r2SCAN+rVV10 gives Cu3Au-type Ir3Ti (20 GPa) a computed electronic band gap of 0.00 eV.

optB88-vdW gives WGe2 (I4/mmm) (+1% axial strain in the [110] direction) a computed electronic band gap of 0.00 eV.

HSE06 hybrid DFT gives CuSiPS (R3m) (in the CuSiAsS lattice) a computed electronic band gap of 1.07 eV.

AM05 predicts that In3Al2P2Sb3 (R3m) has a computed electronic band gap of 0.00 eV.

HSE06 hybrid DFT gives T-NbYO4 a computed electronic band gap of 5.57 eV. Measurements on NbYO4 (C2/c) find a band gap of 4.1 eV (powder, absorption edge and luminescence excitation).

PBEsol+DMFT predicts that VHfSe3Te (P3m1) (in the HfSnSe3Te lattice) has a computed electronic band gap of 0.00 eV.

evGW@r2SCAN gives CsRbSn2F6 (Pm) (on the lattice of CsRbGe2F6) a computed electronic band gap of 4.83 eV.

vdW-DF-cx predicts that PdIrO2 (R-3m) has a computed electronic band gap of 0.00 eV.

HSE06 hybrid DFT predicts that CsMgAs (P4/nmm) has a computed electronic band gap of 1.88 eV.

r2SCAN meta-GGA gives In4Al3P2Sb5 (R3m) (on the lattice of In4Al3As2Sb5) a computed electronic band gap of 0.00 eV.

optB86b-vdW predicts that PbWO5 (Cm) (on the lattice of SnWO5) has a computed electronic band gap of 1.20 eV.

HSE06 hybrid DFT predicts that ZnAu2Sc2Al3 (P-4m2) has a computed electronic band gap of 0.00 eV.

HSE06 hybrid DFT predicts that Al6Zn2Co (P-62m) has a computed electronic band gap of 0.00 eV.

DD-r2SCANH predicts that Ti2CaBaO6 (R3) has a computed electronic band gap of 5.85 eV.

sX-LDA gives Cd3Se2Te (P3m1) a computed electronic band gap of 0.72 eV.

optB88-vdW predicts that Zn2SrF6 (P-31m) (+2% axial strain in the [1-100] direction) has a computed electronic band gap of 4.64 eV.

HSE06 hybrid DFT predicts that BaZnGa (P-6m2) has a computed electronic band gap of 0.00 eV.

HSE06 hybrid DFT predicts that Al2RuTi (Fm-3m) has a computed electronic band gap of 0.00 eV.

r2SCAN50 gives GaAcF6 (R-3m) (8 GPa) a computed electronic band gap of 13.24 eV.

DFT (PBEsol) predicts that Mg2SSe (R-3m) (-1% biaxial strain in the (0001) plane) has a computed electronic band gap of 1.89 eV.

HSE06 hybrid DFT predicts that MoBiN3 (Cmcm) ((001)-plane biaxial strain: -3%) has a computed electronic band gap of 0.90 eV.

HSE06 hybrid DFT gives AlLiCs2Cl6 (Fm-3m) a computed electronic band gap of 5.36 eV.

r2SCAN0 gives ZnSrAsI (R-3m) a computed electronic band gap of 2.11 eV.

vdW-DF-C09 gives SnMnS4 (P2/m) (+3% [010]/[001] shear strain) a computed electronic band gap of 0.00 eV.

PBEsol+D3(BJ) gives Al2PSb (Pmc2_1) a computed electronic band gap of 0.78 eV.

DFT (PBEsol) predicts that Hf2MoTl (Cmmm) has a computed electronic band gap of 0.00 eV.

HSEsol gives Cd4MgS3Te2 (R3m) (in the MgZn4S3Te2 lattice) a computed electronic band gap of 1.08 eV.

HSE06 hybrid DFT gives CdBeO2 (Pmn2_1) a computed electronic band gap of 2.69 eV.

HSE06 hybrid DFT gives In4S4TeSe (Imm2) a computed electronic band gap of 2.46 eV.

AM05 gives Heusler InNi2Zr (Fm-3m) a computed electronic band gap of 0.00 eV.

HSE06 hybrid DFT gives Al2NP (Pmn2_1) ((001)-plane biaxial strain: +3%) a computed electronic band gap of 1.01 eV.

HSE06 hybrid DFT predicts that Al2YSc2N5 (R3m) has a computed electronic band gap of 1.18 eV.